Simulation summary

BaSrMn2O6 (P-6m2), no spin / DFT-r2SCAN / lattice constant a 5.554 Å / unit-cell parameter c 4.710 Å / mass density 5.686 g/cc / average nearest-neighbor distance ⟨dNN⟩ 2.055 Å
SrPbHf2O6 (I-42m) / DFT-PBEsol (remark: doubtful) / orientationally averaged effective hole mass (harmonic average) 1.701 mₑ
cubic perovskite BTO, biaxially strained by -2.4% in the (001) plane / DFT (LDA) / average volume per atom 11.9 Å3/atom; vs expt.: unstrained BaTiO3 (Pm-3m): volume 12.89 Å³/atom (diffraction)
Zr-Nb compound ZrNb2 (Fd-3m) / PET-OMat-S (machine-learned potential) / longitudinal wave speed cL in a polycrystal 4.585 km s⁻¹ / isotropic aggregate VS 1.640 km s⁻¹ / elastic Debye temperature θD 203.2 K
ordered Hf0.25Zr0.75O2 (P-4m2), biaxially strained by +1.6% in the (001) plane / PBEsol0 / computed band gap Eg 6.15 eV
cubic barium zirconate (Pm-3m), -1.2% strain applied along the [111] axis / DFT-PBEsol (remark: without LO-TO splitting) / ω_max(Γ) 510 cm^-1; vs expt.: unstrained BaZrO3 (cubic perovskite, Pm-3m): highest zone-centre phonon 516 cm⁻¹ (single crystal, infrared reflectivity with Kramers-Kronig analysis)
Zn3PAs (Pmm2) / DFT-PBEsol / average volume per atom 18.7 Å3/atom
C5SnN8 (I-4) / PBE0@PBE / computed direct band gap 2.922 eV